Simulation summary

Ni8In2Se (P4/mmm) by GGA-PBE => computed Eg 0.0 eV
beta-SiC, at a pressure of 12 GPa by revTPSS => computed Eg 1.1 eV [experiment: SiC (3C, F-43m) at ambient pressure: band gap = 2.2 eV (298 K)]
PtZn (P63/mmc) by GGA-PBE => ⟨vF⟩ 5.726 10⁵ m/s
zinc-blende GeC (F-43m), +2.4% uniaxial strain along [111] by r²SCAN => average volume per atom 12 Å^3/atom
Ruddlesden-Popper Ba2ZrO4 (I4/mmm) by optB88-vdW => average volume per atom 17 Å^3/atom [experiment: volume = 17.16 Å³/atom (diffraction)]
Sr3GeS (P3m1), (0001) biaxial strain, ε = +2% by SevenNet-l3i5 (machine-learned potential) => average volume per atom 35 Å^3/atom
Ge2MoCrSe6, 2D form by GGA-PBE (remark: not the ground state) => total magnetic moment per atom 0.6 Bohr magnetons per atom
cubic GaN by GGA-PBEsol => ΔE relative to the WZ phase 5.84 meV/atom
Hf2IrAgSn2 (R3m), -0.8% uniaxial strain along [1-100] by SCAN (remark: doubtful) => conduction-band effective mass 0.45 m_e
Ga3AlN4 (C2/m) by LDA (remark: doubtful) => conduction-band effective mass 0.28 m_e
CaZn5 (P6/mmm) by GGA-PBE => mass density 5.682 g/cm3, mean nearest-neighbour distance 2.713 Å, length of lattice vector a 5.406 Å, unit cell dimension c 4.237 Å, average Ca-site bond length (18 nearest neighbors) 3.330 Å [experiment: a = 5.405, c = 4.183 Å]
Fe9PtSn2 (Cmmm), uniaxial strain ∥ [100]: +2.4% by GGA-PBEsol => average volume per atom 13 Å^3/atom